Computed values

With r²SCAN+D4, we obtain for tetragonal NbOCl3 (#102) a calculated band gap Eg of 3.22 eV.
Calculations on cubic LaIrTe (#216) with DFT-r2SCAN yield an atomic volume of 25.8 Å³/atom.
With r²SCAN+rVV10, we obtain for cubic CoIr2Se4 (#227) a net spin moment of 0.00 μ_B/atom.
Calculations on BiIrSe (P213) with DFT-PBE yield an atomic volume of 21.7 Å³/atom.
Calculations on rhombohedral EuOCl (#166) with r²SCAN+rVV10 (remark: the magnetic order is undecided) yield a net spin moment of 2.00 μ_B/atom.
With DFT-HSE06, we obtain for Na3Sr2TaO6 (C2/m) an atomic volume of 14.3 Å³/atom.
With r²SCAN+rVV10, we obtain for rhombohedral Mg5GeAs2 (#166) a ρ of 3.38 g/cm3, a signed distance to the hull of all other phases (positive above) of 26 meV per atom and an E_coh of 3.00 eV atom⁻¹.
Calculations on hexagonal YAuGe (#194) with DFT-PBE yield a ρ of 9.17 g/cm3, an E_coh of 4.47 eV atom⁻¹ and an electronic density of states at the Fermi level N(EF) of 0.39 per eV per atom.
Calculations on triclinic AgMnO3 (#2) with r²SCAN+U yield an atomic volume of 11.2 Å³/atom.
With r²SCAN+rVV10, we obtain for orthorhombic CdSbS2Cl (#62) an atomic volume of 23.3 Å³/atom. In the lab, it shows a volume of 23.80 Å³/atom (293 K, diffraction).
With r²SCAN+rVV10, we obtain for orthorhombic K2AgVSe4 (#70) a ΔEf of -0.99 eV atom⁻¹.
With r²SCAN+U, we obtain for MnF3 (C2/c) an atomic volume of 12.7 Å³/atom. When it is measured, the volume is 12.55 Å³/atom (diffraction).